DFT results

crystal	space group	case	theory	remark	result	experiment
ordered Ta₀.₅Nb₀.₅MoS₄	Pm, #6	-	GFN1-xTB (tight binding)	-	density of states N(E) averaged over approximately E_F ± 0.4 eV 0.583 states/eV per atom	-
manganese gallium nitride	Pm3̄m, #221	+5.4% [110]/[001] shear strain	GGA-PBE	-	density of states N(E) averaged over approximately E_F ± 0.2 eV 0.727 states/eV per atom; spin polarization near the Fermi level -28.76 %; max. atomic spin moment m_s 1.076 Bohr magnetons; strain energy 11.19 meV per atom; shear stress τ 6.161 GPa	unstrained Mn3GaN (cubic, Pm-3m): ordered moment 2.34 μB (for Mn, 4.2 K)
bismuth	Im3̄m, #229	-	r²SCAN	-	bulk modulus B_0 57 GPa	Bi (R-3m): bulk modulus 33 GPa (298 K)
BiSb₃Se₃Te₃	R3m, #160	-	PBE+D3(BJ)	doubtful: the gap is so narrow that the bands may be inverted	hole conductivity effective mass (directional harmonic mean) 0.105 m₀	-
TiMo₃S₄Se₄	Pmm2, #25	(010) in-plane biaxial strain of +1%	rev-vdW-DF2	-	volume 20 Å³/atom	-
molybdenum disulfide	-	2D sheet	r2SCAN+rVV10+SOC	without LO-TO splitting	maximum zone-center phonon frequency (no LO-TO splitting) 473 cm⁻¹	-
NbAg	P4/mmm, #123	-	GGA-PBE	doubtful: it includes the strain energy of another functional's geometry	formation energy per atom 0.3 eV atom⁻¹	-
ordered HfSe₀.₇₅S₁.₂₅	P3m1, #156	-	rev-vdW-DF2	doubtful: it includes the strain energy of another functional's geometry	total energy with respect to the Cm configuration with 58% unlike-atom pairs -1.345 meV per atom	-
sodium ferrite	C2/m, #12	-	GGA-PBE	-	cell length a 5.374 Å; lattice parameter b 3.025 Å; lattice constant c 5.666 Å; ρ 4.217 g/cc; ⟨d_NN⟩ 2.136 Å; conventional unit cell angle β 108.6 deg	NaFeO2 (phase not stated): density 4.05 g/cm³
ordered ZnS₀.₂₅Se₀.₂₅Te₀.₅	Pm, #6	under 1.5 GPa	HSE06@PBE	-	computed direct band gap 1.762 eV	-
TiSnSe4	-	sheet, +0.75% biaxial strain in its plane	GGA-PBEsol	-	WF 5.9 eV	-
Pd₂AuAg	C2/m, #12	-	PW91	-	density of states at the Fermi level 0.570 states/eV per atom; avg. Fermi velocity v_F 5.289 10⁵ m/s	-
PbSnZr₂O₆	P4/mmm, #123	-	optB88-vdW	doubtful	electron effective mass m* 0.27 m₀	-
Ge₂BiInS₅	P3m1, #156	-	HSE	-	computed direct band gap 0.307 eV	-
AuCu3Sn4	C2/m	-	PET-OMAD-S (machine-learned potential)	-	formation energy per atom -0.1 eV atom⁻¹	-
La₂LuAl₃O₉	Cmmm, #65	under 3 GPa	r²SCAN	-	electron effective mass m* 0.52 m₀	-
SnWO₅	Pmn2₁, #31	-3% uniaxial deformation along [100]	GGA-PBE	-	volume 14 Å³/atom	-
Pb₃C₂Ge	P3m1, #156	-	PET-MAD-S 1.6 (machine-learned potential)	without LO-TO splitting	maximum zone-center phonon frequency (no LO-TO splitting) 467 cm⁻¹	-
TaO2	I41/a	-	GGA-PBE	-	ρ 9.898 g/cc; ⟨d_NN⟩ 1.985 Å; cell length a 9.745 Å; lattice constant c 6.019 Å; average of the 6 shortest interatomic distances from the Ta site 2.072 Å	TaO2 (phase not stated): density 10 g/cm³ (tetragonal)
Cs₂PbSnI₆	P4/m, #83	under 2 GPa	DFT-LDA	-	cell length a 8.145 Å; lattice constant c 6.138 Å; ρ 5.518 g/cc; ⟨d_NN⟩ 3.141 Å; shortest I–neighbor distance in the first coordination shell 2.981 Å; largest I–ligand distance in the first coordination shell 3.069 Å	-
WVO₄	Cmmm, #65	ferromagnetic	GGA-PBE	-	volume 11 Å³/atom	-
CaAl2ZrO6	P4/mmm	-	MACE-MPA-0+D3(BJ) (machine-learned potential)	without LO-TO splitting	maximum zone-center phonon frequency (no LO-TO splitting) 843 cm⁻¹	-
InAl₂P₃	Imm2, #44	-	GGA-PBEsol	-	volume 22 Å³/atom	-
NaSH	P21/m	-	PET-OMAD-S+D3(BJ) (machine-learned potential)	-	formation energy per atom -0.8 eV atom⁻¹	NaSH (II, R-3m): formation enthalpy -56.5 kcal/mol
α-cristobalite SiO2	P41212	-	PBE+D3(BJ)	doubtful: it includes the strain energy of another functional's geometry	ΔE (vs. C2221 phase) -10.85 meV per atom	-
Ga₂AlN₃	P3m1, #156	(0001) in-plane biaxial strain of +1%	PET-MAD-S 1.6 (machine-learned potential)	-	volume 11 Å³/atom	-
FeCoSn₂	P6/mmm, #191	(0001) in-plane biaxial strain of +1.2%	MACE-MPA-0 (machine-learned potential)	-	volume 18 Å³/atom	-
Ta₂NbWMo₂	Cmm2, #35	(100) in-plane biaxial strain of +0.5%	r²SCAN	-	volume 17 Å³/atom	-
ordered Ge₀.₅Sn₀.₅I₂	-	2D sheet, under an in-plane biaxial strain of -0.75%	PBEsol+D3	doubtful	hole conductivity effective mass (directional harmonic mean) 1.250 m₀	-
hafnium silicate	I4̄m2, #119	-	GGA-PBEsol	-	computed direct band gap 3.992 eV	-
Bi2MnFeO6	P4/mmm	at 8 GPa	GGA-PBE	-	volume 11 Å³/atom	-
ferroelectric lithium niobate	-	(0001) in-plane biaxial strain of -0.75%	GGA-PBE	-	volume 11 Å³/atom	unstrained LiNbO3 (R3c): volume 10.62 Å³/atom (diffraction)